Computed values

compound; symmetry; theory; volume [Å³/atom]; experiment
Hf₂Ni₂Sn; P4/mbm; DFT (r2SCAN); 17; -
Bi3SeBr7; P3m1; r²SCAN+rVV10; 34; -
CrTi₂Se₄; C2/m; DFT (r2SCAN); 20; -
CsRb₂TlCl₆; R3̄; r²SCAN+rVV10; 36; -
K₂HgF₄; Fdd2; DFT (r2SCAN); 16; -
Ti₅InSb₂; I4/mcm; DFT (r2SCAN); 19; -
Pt5ZnGa2; Cmmm; DFT (r2SCAN); 15; -
LiNpBr6; R-3; r²SCAN+rVV10; 30; -
Cu₃Ag; C2/m; DFT (r2SCAN); 13; -
CoPt; C2/m; DFT (r2SCAN); 13; CoPt (P4/mmm): volume = 13.34 Å³/atom (diffraction)
La4HfAs5; I4; r²SCAN+rVV10; 27; -
Sc₃RhIn₃Sn₂; P6̄2m; DFT (r2SCAN); 22; -